Computed values

r²SCAN+SOC run on BiVCl6 (R-3) finished: calculated energy band gap = 0.7 eV
HSE06+BSE run on SiHBr3 (P6_3), under 2 GPa pressure finished: binding energy of the lowest Q = 0 exciton = 1.336 eV, EX (lowest bright state) = 4.787 eV, refractive index n at 589 nm with electron-hole interaction = 1.960
hybrid DFT (HSE06) run on CrMoB8 (Pmn2_1), under 8 GPa pressure finished: near-Fermi-level density of states (DOS, window half-width ≈ 0.4 eV) = 0.062 states/eV per atom
DFT (r2SCAN) run on Fe2PtNiN (P4/mmm), under 10 GPa pressure finished: single-crystal elastic constant C13 = 189.8 GPa, single-crystal elastic constant C33 = 465.9 GPa, single-crystal elastic constant C44 = 101.9 GPa, largest on-site spin moment = 2.803 Bohr magnetons, Poisson's ratio (Voigt–Reuss–Hill average) = 0.349, longitudinal acoustic velocity (polycrystalline average) = 5.780 km/s
SevenNet-l3i5 (machine-learned potential) run on Ti3VN2 (Imma) finished: ΔEf = -1.3 eV/atom
MACE-MPA-0 (machine-learned potential) run on Hf2FePtSb2 (I-42d), under biaxial strain of +2.4% in the (001) plane finished: E(ε) − E(0) = 14.02 meV per atom, average in-plane normal stress (+ tensile, − compressive) = 4.510 GPa
DFT-PBEsol run on Co4P4Se3S (R3), in the unit cell of Rh4P4Se3S finished: hole effective mass mh* harmonically averaged over directions = 0.497 m_e
AM05 run on cubic ScPb2TaO6 (Fm-3m), at 6 GPa finished: hole effective mass mh* harmonically averaged over directions = 0.443 m_e
DFT-PBEsol run on NaIn2Cl3 (Immm) finished: calculated smallest direct gap = 1.488 eV
hybrid DFT (HSE06) run on B6P5Sb (Cm) finished: calculated energy band gap = 1.1 eV
PET-OMat-S (machine-learned potential) run on Cs2CdSi (Cmcm) finished: min. optical phonon freq. at Γ (imag. as negative) = 34.28 cm^-1
DFT-PBEsol run on layered perovskite Sr2VO4, under biaxial strain of +0.75% in the (001) plane finished: calculated energy band gap = 0.0 eV; vs lab value: Sr2VO4 (I4/mmm): band gap = 0.2 eV (film, optical conductivity)